ZnAl6SnN8 in Pm, -3% uniaxial strain along [010] by PBEsol+D3(BJ) → calculated E_g 2.05 eV
SnSiO4 in P-421m by mBJ → calculated E_g 3.18 eV
AlInPSb in Pmm2, No. 25, cell parameters taken from InGaPSb by PET-OMAD-S (machine-learned potential) → polycrystalline shear modulus in the Voigt-Reuss-Hill approximation 25.76 GPa, Young's modulus (Voigt–Reuss–Hill average) 67.45 GPa, ν_H 0.309, isotropic aggregate V_P 4.518 km/s, polycrystalline shear wave velocity 2.376 km/s, Debye temperature from elastic wave velocities 264.4 K
Al2NAs in R3m by revPBE+D3(BJ) → atomic volume 15.4 A^3/atom
TaNbP₂ (tantalum niobium phosphide) in P-6m2, No. 187 by PBE → density of states within about 0.2 eV of the Fermi energy 0.187 states/eV per atom, average v_F 3.297 10⁵ m/s, polycrystalline shear modulus in the Voigt-Reuss-Hill approximation 121.4 GPa, Young's modulus (Voigt–Reuss–Hill average) 301.0 GPa, single-crystal elastic constant C11 279.5 GPa, single-crystal elastic constant C12 112.6 GPa
Se₄TeZn₅ in I-4m2, No. 119, under biaxial strain of -2% in the (100) plane by Stillinger-Weber (force field) → ΔE vs. the undeformed cell 7.779 meV per atom, half-trace of the in-plane stress tensor (compression negative) -2.633 GPa
HfZrN₂ (hafnium zirconium nitride) in P-3m1, No. 164, P-3m1 configuration, 12% heteroatomic pairs by revPBE → enthalpy of formation -1.77 eV per atom
SnCd3S4 in Cmmm, on the lattice of SnGe3S4 by PBEsol → density of states within about 0.2 eV of the Fermi energy 0.144 states/eV per atom
Co-Ag-Cu compound CoAg₂Cu in R3m, No. 160, under uniaxial strain of -1% in the [0001] direction by PBE → magnetic moment per atom 0.42 μB per atom
4H-SeZn in P6₃mc, No. 186 by PBE (remark: without LO-TO splitting) → highest-frequency Γ mode without LO–TO splitting 226 cm⁻¹ [measured: SeZn (zincblende, F-43m): highest zone-centre phonon = 207 cm⁻¹ (Raman scattering)]
WPt in R-3m by r²SCAN → density of states within about 0.2 eV of the Fermi energy 0.799 states/eV per atom, average v_F 6.397 10⁵ m/s
VTe₂ (vanadium telluride), 2D form by PBE → near-E_F spin polarization -20.61 %
CoNiSi₂ (cobalt nickel silicide) in Pmn2₁, No. 31 by PET-OMat-S (machine-learned potential) → enthalpy of formation -0.51 eV per atom
KPbAs in P42/mmc by optB88-vdW → density of states within about 0.2 eV of the Fermi energy 0.593 states/eV per atom
Ge₂Sc₂Te₅ in P-3m1, No. 164, -3% biaxial (0001) strain at constant perpendicular cell length by B3LYP → calculated E_g 1.27 eV
Ti-Pd-Zn compound Ti₂PdZn in P4/mmm, No. 123 by PBEsol (remark: without LO-TO splitting) → highest-frequency Γ mode without LO–TO splitting 256 cm⁻¹
Sc₄InN₅ (scandium indium nitride) in R-3m, No. 166 by PBEsol (remark: without LO-TO splitting) → highest-frequency Γ mode without LO–TO splitting 639 cm⁻¹
Ta₂O₅ (tantalum oxide) in I4/mmm, No. 139, under 2.5 GPa by PET-OMAD-S+D3(BJ) (machine-learned potential) → atomic volume 18.4 A^3/atom [measured: Ta2O5 (Pmmm) at ambient pressure: volume = 12.73 Å³/atom (diffraction)]
Mn-Fe-Ni compound Mn₂FeNi in P2/m, No. 10 by r²SCAN (remark: doubtful) → atomic volume 13.0 A^3/atom
Ni-Al compound NiAl₂ in P-3m1, No. 164 by revPBE → atomic volume 14.1 A^3/atom
In2SSe2 in P-3m1, +2% biaxial strain in the (0001) plane by PET-OMat-S+D3(BJ) (machine-learned potential) → atomic volume 24.9 A^3/atom
Fe-Co-Pt compound FeCoPt in Imm2, No. 44, under uniaxial strain of +2% in the [010] direction by RPBE → density of states within about 0.2 eV of the Fermi energy 1.069 states/eV per atom, average v_F 2.873 10⁵ m/s, near-E_F spin polarization -68.84 %, largest on-site spin moment 2.793 μB
ScTlS2 in P63/mmc by optB88-vdW → hole effective mass m_h* harmonically averaged over directions 0.342 mₑ
Ta2NbMoC4 in C2/m, +1.5% biaxial strain in the (100) plane, other dimensions held by PBEsol → mean nearest-neighbour distance 2.209 Å, shortest Mo nearest-neighbour distance 2.235 Å, distance from molybdenum to the furthest atom in its first coordination sphere 2.245 Å
O₂Si in P6₂22, No. 180, under uniaxial strain of -4.5% in the [1-100] direction by PBE → calculated E_g 5.58 eV [measured: unstrained O2Si (amorphous, fused silica): band gap = 9.0 eV (298 K)]
rock-salt NaCl in Fm-3m by GW (G0W0@LDA) → calculated minimum direct band gap 7.998 eV [measured: band gap = 8.5 eV (rock-salt, approximate)]
NaCo₂TlO₄ (sodium cobalt thallium oxide) in C2/m, No. 12 by PBE+U → atomic volume 11.6 A^3/atom
GeSi2O6 in C222, -0.8% uniaxial strain along [100] by rigid-ion Morse (force field) → atomic volume 14.8 A^3/atom
Au-In compound AuIn₃ in I4/mmm, No. 139 by WC (remark: doubtful: it includes the strain energy of another functional's geometry) → enthalpy of formation -0.03 eV per atom
BePtO₃ (beryllium platinum oxide) in Cmcm, No. 63, under 4 GPa by r²SCAN → calculated E_g 1.14 eV
Al₃AsSb₂ in P3m1, No. 156, under biaxial strain of -1.5% in the (11-20) plane by PBE → ΔE vs. the undeformed cell 4.600 meV per atom, half-trace of the in-plane stress tensor (compression negative) -1.749 GPa
Ga₅Al₃N₈ (gallium aluminum nitride) in P3m1, No. 156, cell parameters taken from In₅Al₃N₈ by PBE → calculated E_g 0.94 eV